Simulation summary

Formula, Space group, System, Functional, Remark, Result, measured
hexagonal YFeO3, "P63/mmc, hexagonal", magnetic ordering: ferromagnetic, TPSS, -, DOS near E_F (about ±0.2 eV) 0.473 states/eV per atom; spin polarization near the Fermi level 30.12 %; largest local spin magnetic moment μ_spin 3.806 μB, -
orthorhombic SrCuO2, -, "(001) biaxial strain, ε_∥ = -1.5%, ε_⊥ = 0", PBE+D3(BJ), -, DOS near E_F (about ±0.2 eV) 0.174 states/eV per atom, -
SnGe, P63mc, -, r²SCAN+D3(BJ), -, DOS near E_F (about ±0.2 eV) 0.018 states/eV per atom, -
monoclinic Ti2ZrMoC4, "C2/m, monoclinic", -1% equibiaxial strain in (001), rSCAN, -, DOS near E_F (about ±0.2 eV) 0.326 states/eV per atom, -
ScTaSbP, P-6m2, -, DFT (PBE), -, DOS near E_F (about ±0.2 eV) 0.393 states/eV per atom, -
RhSi, P21/c, -, DFT (PBEsol), -, DOS near E_F (about ±0.2 eV) 0.093 states/eV per atom, -
orthorhombic NaAuCl2, "Amm2, orthorhombic", -, DFT (PBE), -, DOS near E_F (about ±0.2 eV) 0.082 states/eV per atom, -
TaMoSSe3, P3m1, +1% biaxial strain in the (0001) plane, DFT-LDA, -, DOS near E_F (about ±0.2 eV) 0.453 states/eV per atom, -
orthorhombic ordered Ge0.9Sn0.1, "Imm2, orthorhombic", -, DFT (PBEsol), doubtful, DOS near E_F (about ±0.2 eV) 0.030 states/eV per atom, -
monoclinic TaW6, "C2/m, monoclinic", -, DFT (PBE), "doubtful: the k-mesh, or the interpolation on it, may be too coarse", DOS near E_F (about ±0.2 eV) 0.394 states/eV per atom, -
Ge2P2Te, -, "sheet, -2.4% biaxial strain in its plane", DFT-LDA, -, DOS near E_F (about ±0.2 eV) 0.347 states/eV per atom; strain energy per atom 14.38 meV atom⁻¹; avg. in-plane σ_2D (tension > 0) -4.596 N/m, -
rock-salt ZrN, -, +2% equibiaxial strain in (001), revPBE+SOC, -, DOS near E_F (about ±0.2 eV) 0.354 states/eV per atom; mean Fermi speed 9.591 10⁵ m/s, -
rhombohedral ScTiBiAlO6, "R3, rhombohedral", +0.8% equibiaxial strain in (0001), DFT (PBEsol), -, DOS near E_F (about ±0.2 eV) 0.268 states/eV per atom; spin polarization near the Fermi level 14.31 %; largest local spin magnetic moment μ_spin 0.196 μB; strain energy per atom 1.236 meV atom⁻¹; mean in-plane stress σ_∥ (positive = tensile) 2.578 GPa, -
cubic Ni2AgSn, "F-43m, cubic", -, DFT (PBEsol), -, DOS near E_F (about ±0.2 eV) 0.636 states/eV per atom; mean Fermi speed 5.599 10⁵ m/s, -
body-centered cubic Li, -, -, optB88-vdW, -, DOS near E_F (about ±0.2 eV) 0.474 states/eV per atom; mean Fermi speed 8.410 10⁵ m/s; VRH shear modulus G 4.65 GPa; VRH-averaged elastic modulus E 12.57 GPa; elastic stiffness constant C11 14.90 GPa; elastic stiffness constant C12 13.85 GPa, "shear modulus = 4.2 GPa (β (bcc, A2)), Young's modulus = 10.7 GPa (298 K, Hill average of elastic constants measured by nanoindentation), C11 = 13.5 GPa (bcc, 298 K), C12 = 11.3 GPa (single crystal, 298 K)"
calcite-type VBO3, -, -0.5% equibiaxial strain in (0001), DFT (PBE), -, DOS near E_F (about ±0.2 eV) 0.425 states/eV per atom; spin polarization near the Fermi level 100 %; largest local spin magnetic moment μ_spin 1.590 μB; strain energy per atom 0.585 meV atom⁻¹; mean in-plane stress σ_∥ (positive = tensile) -2.003 GPa, -